Simulation summary

## AuNiRh$_2$Mg$_4$ in R-3m
SevenNet-0 (machine-learned potential) results
mean atomic volume: 15.5 Å3/atom

## AlGaCu$_2$Se$_4$ in Aem2, +2.4% biaxial strain in the (001) plane
DFT (r2SCAN) results
remark: doubtful: the gap is so narrow that the bands may be crossed or inverted
computed E$_g$: 0.10 eV
expt.: unstrained CuAl0.5Ga0.5Se2 (alloy): band gap = 2.21 eV (single crystal, 10 K, from A exciton series, wavelength-modulated reflectivity)

## SiTe$_2$ in I4/mcm, at 3 GPa
BEEF-vdW results
mean atomic volume: 25.4 Å3/atom

## zinc-blende MgSe in F-43m, +3.38% shear strain between [001] and [110]
PBEsol+D3 results
CBM effective mass: 0.19 m0

## InGaPAs in Pmm2
hybrid DFT (HSE06) results
mean atomic volume: 24.2 Å3/atom

## InHgBr$_4$ in P-1, on the lattice of HgGaBr4
r²SCAN+D3(BJ) results
hole conductivity effective mass (directional harmonic mean): 1.145 m0

## Sc2Al3SiGe in P-1
DFT (r2SCAN) results
computed E$_g$: 0.00 eV

## Al$_2$Au$_3$Sr in P6/mmm
DFT (r2SCAN) results
ΔH$_f$: -0.61 eV atom⁻¹

## TiNaSe$_4$ in P2$_1$/c
hybrid DFT (HSE06) results
mean atomic volume: 25.2 Å3/atom
expt.: volume = 23.86 Å³/atom (diffraction)

## Pb2Si11C in Imm2
GFN1-xTB (tight binding) results
near-Fermi-level density of states (DOS, window half-width ≈ 0.4 eV): 0.217 states/eV per atom

## PbSr$_3$H$_2$ in Cmcm
HISS results
shear sound speed (polycrystalline): 2.060 km/s
elastic Debye temperature θ$_D$: 224.8 K

## C$_3$H$_9$ClSi in P2$_1$/m, at 8 GPa
r²SCAN+D3(BJ)-ATM results
mean atomic volume: 7.8 Å3/atom
expt.: C3H9ClSi (P21/m) at ambient pressure: volume = 11.72 Å³/atom (157 K, diffraction)